First-principles data

We ran r²SCANh on cyanospinel potassium cadmium cyanide and found that its theoretical bandgap energy is 7.41 eV. When LaIr₃ in R-3m is calculated with LAK, the formation energy per atom is -0.60 eV atom⁻¹. When VCo3 (P63/mmc) is measured, a = 5.032, c = 12.27 Å (diffraction). We ran BEEF-vdW on VCo₃ in P6₃/mmc and found that its a-axis length is 5.031 Å and its c-axis length is 12.257 Å. As measured, BaF2 (Fm-3m) has a highest zone-centre phonon of 240.9 cm⁻¹ (fluorite, single crystal, 300 K, Raman spectroscopy). When cubic barium difluoride in Fm-3m is calculated with SCAN (remark: without LO-TO splitting), the highest phonon wavenumber at q = 0 (without LO–TO splitting) is 248 cm-1. We ran revPBE on thulium nickel borocarbide in I4/mmm (remark: 4f moments left out) and found that its net magnetization is 0.00 μB/atom. We ran r²SCANh on tetragonal BiOCl in P4/nmm (remark: the highest of several in any direction) and found that its ωLO(q → 0) is 552 cm-1. When gadolinium manganite in Pnma is calculated with vdW-DF-cx, the net magnetization is 0.60 μB/atom. When K2ZnSn2Se6 in P4/ncc is calculated with HSE06, corrected for spin-orbit coupling, the formation energy per atom is -0.83 eV atom⁻¹. In the lab, Cu3VS4 (P-43m) shows a = 5.38 Å (H2_4, diffraction). When sulvanite Cu₃VS₄ is calculated with r²SCANh, the a-axis length is 5.392 Å. As measured, Tm2ZnS4 (Pnma) has a band gap of 3.6 eV (olivine type). We ran PBE0 on olivine Tm₂ZnS₄ (remark: 4f levels left out) and found that its theoretical bandgap energy is 4.08 eV. Experiment gives Zn3P2 (P42/nmc) a formation enthalpy of -165.3 kJ/mol, or -0.34271 eV/atom (298 K). We ran HSE06+D3 on tetragonal trizinc diphosphide and found that its formation energy per atom is -0.23 eV atom⁻¹. Experiment gives Sn4As3 (R3m) a highest zone-centre phonon of 178 cm⁻¹ (single crystal, polarized Raman). When Sn4As3 in R-3m is calculated with vdW-DF-cx (remark: without LO-TO splitting), the highest phonon wavenumber at q = 0 (without LO–TO splitting) is 165 cm-1. Experimentally, KCl (Fm-3m) has a band gap of 8.5 eV (NaCl type). When sylvite (muriate of potash) is calculated with HSEsol, the theoretical minimum direct energy gap is 6.45 eV. Measurements on MgFe2O4 (magnesioferrite, Fd-3m) find a formation enthalpy of -1440 kJ/mol (298 K). We ran PBE on magnesium ferrite in Imma and found that its formation energy per atom is -1.70 eV atom⁻¹. As measured, TiO2 (P42/mnm) has a refractive index of 2.616 (rutile, at 589 nm, lower of two principal indices) and a size of the birefringence of 0.287 (rutile, at 589 nm). When rutile titanium(IV) oxide is calculated with r²SCANh (remark: of the electrons alone, at long wavelengths), the optical index n is 2.52 and the linear birefringence is 0.215. Measurements on KY(TeO3)2 (Pnma) find a volume of 17.39 Å³/atom (298 K, diffraction). When KY(TeO₃)₂ in Pnma is calculated with BEEF-vdW, the V/N is 18.9 Å³/atom.